BeCdGe₂Bi₄ (I4̄) (at the lattice parameters of BeCdSn₂Bi₄) was studied in PBEsol (remark: without LO-TO splitting), where its top optical phonon equals 351 cm-1.
InGeSb (P63mc) was studied in PET-MAD-S 1.6 (machine-learned potential), where its energy of formation equals 0.1 eV/atom.
Within HSE06+BSE, Al₂O₃ (Pnma) is found to have a binding energy of the lowest direct exciton of 0.805 eV, an energy of the lowest bright exciton of 4.692 eV and a refractive index at 589 nm with excitons of 1.708. Experimentally, Al2O3 (R-3c) has an exciton binding of 0.13 eV (from a model of the critical points, by vacuum ultraviolet spectroscopy). Experimentally, Al2O3 (phase not stated) has a refractive index of 1.76 (mean index).
Within PBEsol, NaK₂RbBr₄ (P2/m) ((001) plane strained biaxially by +3%) (remark: without LO-TO splitting) is found to have a top optical phonon of 140 cm-1.
Ga₂BeSiN₄ (I4̄2m) was studied in PBEsol, where its birefringence (extraordinary less ordinary index) equals 0.023.
Within SevenNet-l3i5 (machine-learned potential), cubic perovskite AlYO₃ is found to have a volume of 10 Å³/atom. In experiments on AlYO3 (P63/mmc), the volume is 12.34 Å³/atom (diffraction).
Within evGW0@PBEsol, Al₄Ag₄S₅O₃ (P1) is found to have a theoretical band gap of 2.0 eV.
ZnBeSe₂ (I4̄2d) was studied in r2SCAN+D4, where its highest zone-centre vibration of the computed cell equals 520.7 cm⁻¹.
Within PBEsol, BeZn2Te3 (P3m1) (at 0.5 GPa) is found to have a volume of 26 Å³/atom.
TiGeO₄ (I4̄m2) ((001) plane strained biaxially by +1%) was studied in r²SCAN, where its theoretical band gap equals 2.8 eV.
orthorhombic ScLaO₃ ((001) plane strained biaxially by +0.8%) was studied in PBEsol, where its static permittivity equals 32. When unstrained ScLaO3 (Pnma) is measured, the static permittivity is 30 (298 K).
Within AFQMC, wurtzite ZnSe (P63mc) is found to have a cohesive energy of 2.880 eV/atom. Measurements on ZnSe (F-43m) find a cohesive energy of 2.58 eV per atom (printed per chemical bond, four bonds per atom pair).